DFT results

Calculations on Zr₃S₅Te (P3m1, no. 156) (uniaxial strain ∥ [112̄0]: -1.5%) with rVV10 yield a calculated energy gap of 0.00 eV. Calculations on ordered YGa₁.₅Al₁.₅ (Pmmm, no. 47) with HSE06 yield a bulk modulus of 74 GPa. Calculations on MnNi2Pt9 (P-3m1) with PBEsol+DMFT yield a maximum dynamically screened moment of a d shell in the paramagnetic state of 3.953 Bohr magnetons and a maximum equal-time d-shell moment of 4.064 Bohr magnetons. With r2SCAN+rVV10, we obtain for ReNb₂S₂Se₄ (P3m1, no. 156) a formation energy per atom of -0.74 eV/atom. With HSE06, we obtain for Zr₃ScCd₄ (I4mm, no. 107) a cell volume per atom of 22.2 Å3/atom. With PBEsol, we obtain for La₂Co₂AlSi (P4mm, no. 99) a bulk modulus of 63 GPa. With MACE-MPA-0 (machine-learned potential), we obtain for Ti3Ir2NiAl3 (P-62m) (+1.5% biaxial strain in the (0001) plane) a wavenumber of the lowest-lying optical phonon at the Brillouin zone centre (negative if imaginary) of 63.47 cm^-1. Calculations on PbSn (Pmna, no. 53) with HSE06 yield a density of states within about 0.2 eV of the Fermi energy of 0.140 states/eV per atom. Calculations on Li2HgSe2 (I4/mmm) with LDA yield a cell volume per atom of 22.4 Å3/atom. Calculations on rhombohedral bismuth(III) selenide with HLE17 yield a calculated energy gap of 0.89 eV. Measurements on Bi2Se3 (R-3m) find a band gap of 0.27 eV (tetradymite, 298 K). Calculations on TiNb2Mo3 (Amm2) with HSE12s yield a cell volume per atom of 16.2 Å3/atom. With r2SCAN, we obtain for Zr3CuAu2Ga3Sn3 (P-1) a cell volume per atom of 18.8 Å3/atom. Calculations on KLaO₂ (P6₃/mmc, no. 194) with r2SCAN yield a cell volume per atom of 18.7 Å3/atom. In the lab, KLaO2 (R-3m) shows a volume of 18.49 Å³/atom (diffraction). Calculations on Ir₂Au₅ (C2/m, no. 12) with r2SCAN (remark: without LO-TO splitting) yield a top zone-centre optical mode of 161 cm^-1. With r2SCAN, we obtain for HfTa₃Pd₂Si₄ (Cm, no. 8) a density of states within about 0.4 eV of the Fermi energy of 0.299 states/eV per atom, a highest phonon frequency at q = 0 for the cell used in the calculation of 506.8 cm^-1 and an excess enthalpy over a mechanical mixture of Immm Hf₂PdSi₂ and Immm Ta₂PdSi₂ of -9.564 meV atom⁻¹. With HSE06, we obtain for Mg3GeSe4 (I-42m) (on the lattice of Mg3SnSe4) a calculated direct band gap of 2.635 eV. Calculations on alpha-VIr (Cmmm, no. 65) with SG4 yield a wavenumber of the lowest-lying optical phonon at the Brillouin zone centre (negative if imaginary) of 123.7 cm^-1. Calculations on SrMoF₆ (C2/m, no. 12) with PBEsol yield an a-axis lattice constant of 6.809 Å, a b lattice parameter of 6.580 Å, a c-axis lattice parameter of 5.440 Å, a crystallographic density D_x of 4.298 g cm⁻³, an average nearest-neighbour interatomic distance of 2.015 Å and an angle between the a and c axes of the conventional cell of 109.4 deg. With vdW-DF-C09, we obtain for Nb₂CrMn (Fm3̄m, no. 225) (at the lattice parameters of Nb₂CrRu) (remark: doubtful) an avg. Fermi velocity v_F of 3.887 10⁵ m/s. With PBEsol, we obtain for tetragonal barium tungstate (remark: without LO-TO splitting) a top zone-centre optical mode of 920 cm^-1. In the lab, BaWO4 (I41/a) shows a highest zone-centre phonon of 924 cm⁻¹ (scheelite, tetragonal, powder, Raman). Calculations on Fr₂MnI₄Cl₂ (I4/mmm, no. 139) with PBEsol yield a formation energy per atom of -1.19 eV/atom. Calculations on Sn6SiS8 (F-43m) with rVV10 yield a Hill shear modulus of 8.56 GPa, an isotropic Young's modulus in the Voigt–Reuss–Hill (VRH) scheme of 21.28 GPa, a C11 of 21.81 GPa, a C12 of 9.82 GPa, a C44 of 10.86 GPa and a highest phonon frequency at q = 0 for the cell used in the calculation of 510.5 cm^-1. Calculations on BSi₂P (I4̄2d, no. 122) (external pressure of 6 GPa) with HSE06 yield a wavenumber of the lowest-lying optical phonon at the Brillouin zone centre (negative if imaginary) of 208.9 cm^-1. Calculations on KSnS₃ (P1̄, no. 2) (biaxially strained by -3% in the (001) plane) with PBEsol (remark: without LO-TO splitting) yield a top zone-centre optical mode of 465 cm^-1.